Compound	Symmetry	measured	Method	B0 [GPa]
K2NiO2	Immm	-	r2SCAN+U	70
3R-WS2	R3m	WS2 (P63/mmc): bulk modulus 61 GPa	r2SCAN+rVV10	60
Sr3LaAgMn2O9	P321	-	r2SCAN+U	122
PbSb	P6_3/mmc	-	DFT-LDA	53
Nb3V5O20	P4	-	r2SCAN+U	41
TeO3	R-3c	-	r2SCAN meta-GGA	112
YRu2Si2	I4/mmm	-	r2SCAN+rVV10	165
Cu2V2O7	Pnma	Cu2V2O7 (phase not stated): bulk modulus 64 GPa	r2SCAN+U	55
BeSi4S9	P4_2/mnm	-	r2SCAN meta-GGA	23
InTe	R3m	InTe (I4/mcm): bulk modulus 28.7 GPa (high-pressure diffraction)	r2SCAN+rVV10	23
DyMnB4	Pbam	-	r2SCAN meta-GGA	194
ZrPtGe	F-43m	-	r2SCAN meta-GGA	157
TaVO4	I41md	-	r2SCAN+U	231
RbTe2O6	Fd-3m	-	r2SCAN meta-GGA	118
GeAs2S	Pmn21	-	r2SCAN+rVV10	31
CdMn7In16O32	P-43m	-	r2SCAN+U	149
BiInTe2	R3m	-	r2SCAN meta-GGA	20
MoTcN	P4/nmm	-	DFT (PBEsol)	329
Ba4SrFeW2O12	P2/m	-	r2SCAN+U	122
rock-salt InP	Fm-3m	bulk modulus 130 GPa (NaCl, high-pressure phase, extrapolated to zero pressure, ADXD)	r2SCAN meta-GGA	85
YRh2In	Fm-3m	-	r2SCAN meta-GGA	142
Ho3Zr2Al4	P6_3/mcm	-	DFT (PBEsol)	77
Sr2B3C12PN3	P321	-	r2SCAN meta-GGA	112
ZrWO4	C2/m	-	r2SCAN+U	231